DFT results

Q: What does AM05 give for 1T-WS<sub>2</sub> (P-3m1) (remark: doubtful: it includes the strain energy of another functional's geometry)?
A: The ΔH<sub>f</sub> is -0.7 eV per atom.
As measured, WS2 (hexagonal, P63/mmc) has a formation enthalpy of -259.4 kJ/mol, or -0.8962 eV/atom (298 K).

Q: What does GGA-PBEsol give for Li<sub>2</sub>ZnTiH<sub>8</sub> (P-1) (under uniaxial strain of -3% in the [001] direction)?
A: The hole effective mass (harmonic mean over directions) is 1.208 m_0, the strain-induced change in total energy is 0.806 meV/atom and the longitudinal stress in uniaxial tension (+) or compression (−) is -0.833 GPa.

Task: estimate the r²SCAN result for NaInW<sub>2</sub>O<sub>8</sub> (I-4) (remark: doubtful).
Answer: hole effective mass (harmonic mean over directions) 2.236 m_0

Task: estimate the PBE0@PBE result for a sheet of PbSnO<sub>2</sub> (strained +3.2% along both in-plane axes).
Answer: ionization energy 5.6 eV

Q: What does GGA-PBEsol give for TaSbO<sub>5</sub> (Pm)?
A: The lowest Γ-point phonon frequency excluding acoustic modes (imaginary reported as negative) is 65.77 cm-1, the average high-frequency dielectric constant is 4.668 and the zero-frequency electronic refractive index (directional average) is 2.160.

Task: estimate the GGA-PBEsol result for Co2CuNi (Cmmm).
Answer: magnetic moment per atom 0.9 μB per atom

Task: estimate the PET-OMat-S (machine-learned potential) result for In2AlP2Sb (Imm2).
Answer: volume 27 Å3/atom

Q: What does GGA-PBEsol give for MnS (Cmc21) (-1.5% uniaxial strain along [100]) (remark: doubtful)?
A: The hole effective mass (harmonic mean over directions) is 8.231 m_0.

Task: estimate the SevenNet-0 (machine-learned potential) result for In<sub>5</sub>Al<sub>3</sub>P<sub>8</sub> (R3m) (ordering with R3m symmetry, 25% of pairs unlike) (remark: without LO-TO splitting).
Answer: highest-frequency Γ mode without LO–TO splitting 413 cm-1

Q: What does GGA-PBEsol give for Li<sub>2</sub>VGaO<sub>4</sub> (P2/m)?
A: The magnetic moment per atom is 0.2 μB per atom.

Task: estimate the SevenNet-l3i5 (machine-learned potential) result for NbMo7N8 (P3m1) (-3% uniaxial strain along [0001], other dimensions held).
Answer: strain-induced change in total energy 19.03 meV/atom and longitudinal stress in uniaxial tension (+) or compression (−) -19.71 GPa

Q: What does PET-MAD-S 1.6 (machine-learned potential) give for SnCdSeTe (P4/mmm)?
A: The volume is 28 Å3/atom.

Q: What does PET-MAD-S 1.6 (machine-learned potential) give for Co<sub>2</sub>Al<sub>5</sub> (P6<sub>3</sub>/mmc) ((0001)-plane biaxial strain: +0.8%)?
A: The volume is 14 Å3/atom.
Measurements on unstrained Co2Al5 (P63/mmc) find a volume of 13.67 Å³/atom (diffraction).

Q: What does MACE-MPA-0 (machine-learned potential) give for Ta<sub>2</sub>ZrCN<sub>2</sub> (Pm)?
A: The ΔH<sub>f</sub> is -0.9 eV per atom.

Task: estimate the HSE06@PBE result for SF<sub>4</sub> (P2<sub>1</sub>2<sub>1</sub>2<sub>1</sub>).
Answer: calculated min. direct gap 6.527 eV

Task: estimate the HSE06@PBE result for InAlSb<sub>2</sub> (R3m) (-3% [0001] uniaxial strain, lateral dimensions fixed).
Answer: calculated energy gap 1.0 eV